Simulation summary

Task: estimate the r²SCAN result for O₈Ti₃Zr (space group P2/m) (-3% biaxial strain parallel to (010)).
Answer: atomic volume 10.6 Å³ per atom

Q: What does MACE-MPA-0 (machine-learned potential) give for Se₄SnTi (space group Imma)?
A: The atomic volume is 26.0 Å³ per atom.

Q: What does GGA-PBE give for C₂HfSi (space group P6₃mc)?
A: The atomic volume is 13.4 Å³ per atom.

Task: estimate the GGA-PBE result for ScNaF4 (space group R-3m) (+2.4% uniaxial strain along [0001]).
Answer: atomic volume 12.9 Å³ per atom
Measurements on unstrained ScNaF4 (P31) find a volume of 12.50 Å³/atom (293 K, diffraction).

Task: estimate the MACE-MPA-0 (machine-learned potential) result for NiRuSi₄ (space group R3̄m) (pressure: 5 GPa).
Answer: atomic volume 13.9 Å³ per atom

Task: estimate the GGA-PBE result for Hg₂SeTe (space group P4̄m2).
Answer: atomic volume 33.6 Å³ per atom

Task: estimate the MACE-MPA-0 (machine-learned potential) result for NiAs-type MoN (space group P63/mmc) (+1% uniaxial strain along [0001]).
Answer: atomic volume 10.3 Å³ per atom
In the lab, unstrained MoN (P63mc) shows a volume of 10.01 Å³/atom (diffraction).

Q: What does GGA-PBE give for Ge₄NiPd₂Pt (space group Pm) (-2.25% biaxial strain parallel to (001))?
A: The atomic volume is 15.7 Å³ per atom.